First-principles data

In3Al3NP5 (P3m1), at 3 GPa by GGA-PBEsol => lowest q = 0 optical phonon frequency ν_opt (minus sign if imaginary) 35.37 cm^-1
Cu2Sb (P4/nmm) by HISS => density of states N(E) averaged over approximately E_F ± 0.2 eV 0.232 states/eV per atom
La₂Cu₂GeSn (P6̄m2) by GGA-PBEsol => density of states N(E) averaged over approximately E_F ± 0.2 eV 0.415 states/eV per atom, G_H 43.86 GPa, Young's modulus E in the Hill approximation 111.0 GPa, elastic stiffness c11 157.7 GPa, elastic stiffness c12 58.81 GPa, elastic stiffness c13 53.75 GPa
CaRuSn (P4/nmm) by PET-OMat-S (machine-learned potential) => bulk modulus B_0 56 GPa
Ba₃Sr₅Pb₁₆ (Pm) by mBEEF => density of states N(E) averaged over approximately E_F ± 0.4 eV 0.436 states/eV per atom
Cd₆ZnS₇ (R3m) by GGA-PBEsol => formation energy from the elements -0.7 eV/atom
YHOSe (P2₁/m) by r²SCAN (remark: without LO-TO splitting) => highest-frequency Γ mode without LO–TO splitting 3639 cm^-1
Ba₄CaBi₂O₂ (P4/mmm) by HISS+SOC => bulk modulus B_0 41 GPa
MgRhZn (I4mm) by GGA-PBEsol => formation energy from the elements -0.4 eV/atom
NbHfCN (R3m) by LDA => density of states N(E) averaged over approximately E_F ± 0.2 eV 0.322 states/eV per atom, average band velocity magnitude at E_F 6.876 10⁵ m/s
ScPdPtZn (F4̄3m) by r²SCAN => mass density 10.84 g/cm3, average nearest-neighbor distance 2.736 Å, lattice constant a 6.319 Å, average of the 8 shortest interatomic distances from the Pd site 2.736 Å
L10 CoPt (P4/mmm), +2.4% uniaxial strain along [110] by LAK => V/N 14 Å³/atom [experimental value: unstrained CoPt (P4/mmm): volume 13.34 Å³/atom (diffraction)]
WRu₂Zn (Fm3̄m), at 7.5 GPa by HSE => calculated bandgap 0.0 eV
In₄Ga₂P₃As₃ (P3m1) by PET-OMat-S (machine-learned potential) => elastic stiffness c44 27.53 GPa, Poisson's ratio ν_H in the Hill approximation 0.268, Vickers hardness predicted by an empirical model 4.646 GPa, longitudinal wave speed c_L in a polycrystal 4.472 km/s, transverse elastic wave velocity in the polycrystal 2.517 km/s, θ_D^el 281.0 K
CuAuCdSiTe₄ (I4̄) by SCAN+rVV10 => formation energy from the elements -0.1 eV/atom
PbGe8Si3 (P3m1), at 2 GPa by PET-OMAD-S (machine-learned potential) => lowest q = 0 optical phonon frequency ν_opt (minus sign if imaginary) 24.62 cm^-1
rutile NbO2 (P42/mnm) by MACE-MPA-0 (machine-learned potential) (remark: without LO-TO splitting) => highest-frequency Γ mode without LO–TO splitting 534 cm^-1
LaZrBiO₆ (P312) by GGA-PBEsol => G_H 46.66 GPa, Young's modulus E in the Hill approximation 124.2 GPa, elastic stiffness c11 217.4 GPa, elastic stiffness c12 118.2 GPa, elastic stiffness c13 89.28 GPa
Mn₄ZnSSeTe₃ (Cm) by GGA-PBEsol (remark: not the ground state) => net magnetic moment μ 2.0 Bohr magnetons per atom
Rb₂CaThO₄ (P2/m) by r²SCAN => hole effective mass (harmonic mean over directions) 1.448 mₑ
LaCoSi (P4/nmm), on the lattice of YCoSi by r²SCAN+SOC => density of states N(E) averaged over approximately E_F ± 0.2 eV 0.587 states/eV per atom
antiperovskite Y₃SnC by GGA-PBEsol => V/N 23 Å³/atom
CaInSiH (P3m1) by HISS => calculated bandgap 1.0 eV
GdNbO4 (P2/c) by GGA-PBEsol => formation energy from the elements -3.2 eV/atom